Calculated properties

tetragonal ZrWCoSi2 (I-4m2), (110) plane strained biaxially by -1.5%
functional: DFT (PBEsol)
volume: 14.7 Å³/atom

tetragonal TiNbIn (I4mm)
functional: r2SCAN+SOC
calculated band gap: 0.00 eV

monoclinic Zn2C3 (C2/m)
functional: HSE06 hybrid DFT
remark: without LO-TO splitting
highest zone-center phonon: 1773 cm-1

half-Heusler ZrIrSb, (001) plane strained biaxially by -3.6%
functional: HSE03
calculated smallest direct gap: 2.312 eV
observed: unstrained ZrIrSb (F-43m): smallest direct gap = 1.9 eV (powder, diffuse reflectance)

rhombohedral ScTl2InCl6 (R3), +3% [1-100] uniaxial strain
functional: HSE06 hybrid DFT
calculated band gap: 3.67 eV

cubic SrMgZnAl (F-43m), external pressure of 1.5 GPa
functional: LDA+U
density of states within about 0.2 eV of the Fermi level: 0.328 states/eV per atom
mean Fermi velocity: 8.614 10⁵ m/s

Hg3Se2Te (Pmm2)
functional: DFT (PBEsol)
remark: metallic, and in good metals electrons carry most of the heat; the lattice part leaves out scattering by electrons, so may be too high
lowest optical phonon at the zone centre (negative if imaginary): 16.72 cm⁻¹
mean lattice thermal conductivity at 300 K: 0.676 W/(m K)
mean lattice thermal conductivity at 300 K with a single isotope of each element: 0.677 W/(m K)

tetragonal SrZn3S4 (P4/mmm)
functional: r2SCAN+D3(BJ)
formation energy: -1.04 eV/atom

orthorhombic Fr4Br3I (Cmmm)
functional: r2SCAN+SOC
formation energy: -1.98 eV/atom

rhombohedral Ag6TeO6 (R-3)
functional: HSE06 hybrid DFT
remark: doubtful: it relaxed to a cell whose proportions differ from the given one's by over 8%
calculated smallest direct gap: 1.783 eV
hole mass (harmonic mean over directions): 1.505 m_e

B2 MnPd, (001) plane strained biaxially by +1.2%
functional: TM
remark: not the ground state; doubtful
mean Fermi velocity: 5.679 10⁵ m/s
energy relative to the unstrained cell: 0.740 meV/atom

La3RhAl3Ge2 (P-62m)
functional: DFT (PBEsol)
remark: without LO-TO splitting
highest zone-center phonon: 311 cm-1